ScInGaBN4 (P2/m) was studied in DFT (PBEsol) (remark: without LO-TO splitting), where its highest Γ-point phonon frequency equals 1628 1/cm.
CsLiSO4 (P63) was studied in DFT (PBE), where its density equals 3.297 g/cc, its average nearest-neighbor distance equals 1.802 angstrom, its lattice constant a equals 5.508 angstrom, its lattice constant c equals 9.045 angstrom and its average of the 9 shortest interatomic distances from the Cs site equals 3.241 angstrom.
A sheet of Sb2Te3 was studied in hybrid DFT (HSE06), where its IP equals 5.19 eV.
In the lab, CuMnO2 (P-1) shows a = 2.88 Å (2 K, neutron powder diffraction, on the paper's own axes). In the lab, unstrained CuMnO2 (crednerite, C2/m) shows a density of 5.3 g/cm³. Within DFT (PBEsol), CuMnO2 (P-1) (-1.2% biaxial strain in the (100) plane) is found to have a lattice constant a of 2.861 angstrom, a lattice constant b of 3.047 angstrom, a lattice constant c of 5.797 angstrom, a density of 5.661 g/cc, an average nearest-neighbor distance of 1.836 angstrom and a shortest bond length from Cu to its first coordination sphere of 1.814 angstrom.
Within PET-MAD-S 1.6 (machine-learned potential), MgTe3 (P-421m) (-3% biaxial strain in the (001) plane) is found to have a strain energy of 17.60 meV per atom and an average in-plane stress (σxx + σyy)/2 (tensile > 0) of -2.579 GPa.
Cd7S5Se2 (R3m) (-4.5% biaxial strain in the (0001) plane) was studied in DFT (PBE), where its volume per atom equals 25.7 Å3/atom.
Within Stillinger-Weber (force field), 10H-ZnS (-1% uniaxial strain along [11-20]) is found to have a strain energy of 0.414 meV per atom and an applied uniaxial stress (σ > 0 for tension) of -0.702 GPa.
CdZnGeO4 (Imma) (+0.5% biaxial strain in the (010) plane) was studied in DFT (PBEsol), where its mh* (harmonic average over directions) equals 2.707 m_0, its strain energy equals 0.370 meV per atom and its average in-plane stress (σxx + σyy)/2 (tensile > 0) equals 1.175 GPa.
Within DFT (r2SCAN), Co2PtNi (Pmmm) is found to have a net magnetic moment μ of 1.25 μ_B/atom.
Within DFT (PBE), Ba3ZrTi2O9 (Amm2) (-2% uniaxial strain along [100]) is found to have an average electron effective mass of 0.85 m_0.
Within DFT (PBEsol), TiPtSi (F-43m) (remark: without LO-TO splitting) is found to have a highest Γ-point phonon frequency of 295 1/cm.
Within SevenNet-l3i5 (machine-learned potential), Mn3NiZn4 (Cmmm) is found to have a Hill-averaged shear modulus GH of 42.62 GPa, a polycrystalline Young's modulus (Hill) of 114.8 GPa, a polycrystalline Poisson's ratio ν (Hill average) of 0.346, a polycrystalline longitudinal sound velocity of 4.878 km/s, a vt (polycrystal) of 2.365 km/s and an elastic Debye temperature θD of 334.7 K.
Janus SnSSe (P3m1) (+0.5% biaxial strain in the (0001) plane) was studied in PBE+D3(BJ), where its strain energy equals 0.471 meV per atom and its average in-plane stress (σxx + σyy)/2 (tensile > 0) equals 0.636 GPa.
Within SevenNet-l3i5 (machine-learned potential), Ag4AlVO6 (F222) is found to have a volume per atom of 12.5 Å3/atom.
Within PET-OMat-S (machine-learned potential), Cs2Mg3N2S (P6/mmm) is found to have a stiffness matrix element C44 of 3.32 GPa.
When unstrained SrTiO3 (cubic perovskite, Pm-3m) is measured, the highest zone-centre phonon is 544 cm⁻¹ (single crystal, 300 K, infrared ellipsometry). Within DFT (PBEsol), cubic SrTiO3 (+0.75% biaxial strain in the (001) plane) (remark: without LO-TO splitting) is found to have a highest Γ-point phonon frequency of 534 1/cm.